Computed values

When the (110) surface of BaWO4 (I41/amd) (11.3 Å film) is calculated with DFT-PBEsol, the surface energy is 0.39 J/m2.

When the (010) surface of Ta3CN2 (Ama2) (13.5 Å film) is calculated with DFT-PBEsol, the average nearest-neighbor distance ⟨dNN⟩ is 2.052 Å, the extent of the slab's atomic coordinates along the surface normal is 12.52 Å and the closest atom–atom distance is 1.950 Å.

We ran DFT-PBEsol on a (112̄0)-oriented surface of ScKO₂ (No. 166) (8.0 Å film) and found that its CBM depth below vacuum is 1.14 eV.

We ran DFT (r2SCAN) on a (001)-oriented surface of CuBa₂O₃ (No. 71) (19.4 Å film) and found that its work function φ is 1.43 eV.

We ran MACE-MPA-0 (machine-learned potential) on a neutral Ge-on-Te antisite (3-fold site) in SnGe3Se2Te2 (R3m) (32-atom cell, from the pure elements) (remark: doubtful: it includes the strain energy of another functional's geometry) and found that its formation energy E_f is 1.06 eV.

When Si(Al) in AlKGeO₄ (No. 159) (25% Si) is calculated with DFT-PBE (remark: doubtful: the moment doesn't fit the electron count, so bands are partly filled on this k-mesh), the total spin moment ms of the cell is 0.875 μ_B and the largest atomic spin magnetic moment is 0.339 μ_B.

We ran MACE-MPA-0 (machine-learned potential) on neutral V(Hf) (next to 6 N) in Hf₄CN₃ (No. 221) (32-atom cell, from the pure elements) and found that its formation energy E_f is 2.08 eV.

When a (010)-oriented surface of TiGeO₄ (No. 65) (6.4 Å film) is calculated with DFT-PBEsol, the E_vac − E_VBM is 7.88 eV.

We ran DFT-PBEsol on a (100)-oriented surface of Al₂NiCo (No. 4) (4.6 Å film) and found that its average nearest-neighbor distance ⟨dNN⟩ is 2.341 Å, its extent of the slab's atomic coordinates along the surface normal is 2.981 Å and its closest atom–atom distance is 2.301 Å.

We ran DFT-PBEsol on a (101̄0)-oriented surface of C14 Al₂Hf (4.5 Å film) and found that its work function φ is 3.94 eV.

We ran PW91 on a neutral In vacancy in wurtzite InAs (P63mc) (under -3% of biaxial strain in the (0001) plane, 36-atom cell, In-rich) (remark: doubtful: it includes the strain energy of another functional's geometry) and found that its formation energy E_f is 2.39 eV.

When a (110)-oriented surface of rock-salt TiN (No. 225) (5.9 Å film) is calculated with DFT-PBEsol, the DOS within ~0.2 eV of EF is 0.517 states/eV per atom.

We ran DFT-PBE on a (110)-oriented surface of NiPdPtCo (No. 99) (7.5 Å film) (remark: doubtful: it includes the strain energy of another functional's geometry) and found that its surface energy is 2.13 J/m2.

We ran PBE+D3(BJ) on Sb₄S₃Te₃ (No. 8) and found that its volume is 27.6 Å3/atom.

We ran SevenNet-0+D3(BJ) (machine-learned potential) on neutral V(Mo) in MoWS₃Se (No. 156) (24-atom cell, from the pure elements) and found that its formation energy E_f is 5.72 eV.

When a free-standing 2D crystal of Sb₂Te₃ (No. 166) (2 layers) is calculated with r2SCAN+D4, the CBM depth below vacuum is 4.17 eV.

When CaLaAlO4 (I4mm) is calculated with HSE06@PBE, the calculated minimum direct band gap is 5.316 eV.

We ran DFT-PBEsol on InGaAlP3 (P3m1) and found that its volume is 21.9 Å3/atom.

When the (11-20) surface of Ge3C (R3m) (5.5 Å film) is calculated with DFT-PBE, the average nearest-neighbor distance ⟨dNN⟩ is 2.113 Å, the extent of the slab's atomic coordinates along the surface normal is 4.850 Å and the closest atom–atom distance is 1.919 Å.

We ran DFT (r2SCAN) on CrBr₃ (No. 148) and found that its calculated band gap is 1.94 eV. In the lab, it shows an optical gap of 1.48 eV (1.6 K, photoluminescence).

We ran HSE06@PBE on a (110)-oriented surface of GaK₃P₂ (No. 15) (21.8 Å film) and found that its calculated band gap is 1.76 eV.

We ran PET-OMat-S (machine-learned potential) on Al₅Ni (No. 12) and found that its volume is 14.9 Å3/atom.

When the (0001) surface of TaGeSi (P3212) (8.9 Å film) is calculated with DFT-PBEsol, the surface energy is 2.28 J/m2.

We ran DFT-PBE on a (001)-oriented surface of BiGa (No. 129) (18.8 Å film) (remark: doubtful: it includes the strain energy of another functional's geometry) and found that its surface energy is 0.11 J/m2.

When Cs2Pd2PtSe4 (Fmmm) is calculated with MACE-MPA-0 (machine-learned potential), the VRH shear modulus G is 7.21 GPa, the polycrystalline Young's modulus (Hill) is 19.20 GPa, the highest phonon frequency at q = 0 for the cell used in the calculation is 232.2 cm-1, the energy of mixing ΔE_mix (reference states: Cs₂Pd₃Se₄ and Cs₂Pt₃Se₄, both in space group Fmmm) is -8.587 meV per atom, the ν_VRH is 0.332 and the longitudinal wave velocity of the polycrystalline aggregate is 2.189 km/s.

When the (111) surface of VPt3 (Pm-3m) (13.6 Å film) is calculated with DFT-PBE, the magnetic moment is 0.26 Bohr magnetons per atom.

When O substituting for As in TaNbAsP (Pc) (12.5% O) is calculated with DFT (r2SCAN), the unit-cell edge length a is 4.767 Å, the unit-cell parameter b is 4.757 Å, the c lattice constant is 6.226 Å, the average distance from the dopant site to its 6 nearest neighbors is 2.477 Å and the relative change in volume per atom is -2.059 %.

We ran DFT (r2SCAN) on neutral V(Ti) (site 4 of 4) in Ti₂SiGe (No. 11) (32-atom cell) and found that its DOS within ~0.4 eV of EF is 0.450 states/eV per atom.

We ran hybrid DFT (HSE06) on a free-standing 2D crystal of β-InSe (3 layers) and found that its CBM depth below vacuum is 4.34 eV. As measured, InSe (layered, R3m) has an electron affinity of 4.45 eV (few layers).

When a (101̄0)-oriented surface of Os₂Zr (No. 194) (4.5 Å film) is calculated with DFT-PBEsol, the work function φ is 4.01 eV.

We ran DFT-PBEsol on a (100)-cut slab of NiGe (about 8 Å thick) and found that its unit-cell edge length a is 3.430 Å, its unit-cell parameter b is 5.745 Å, its average nearest-neighbor distance ⟨dNN⟩ is 2.349 Å and its out-of-plane distance between the outermost atoms is 7.211 Å.

When neutral Bᵢ in Al₈MoTi₃ (No. 44) (24-atom cell, from the pure elements) is calculated with DFT (r2SCAN) (remark: doubtful: it includes the strain energy of another functional's geometry), the formation energy E_f is 0.63 eV.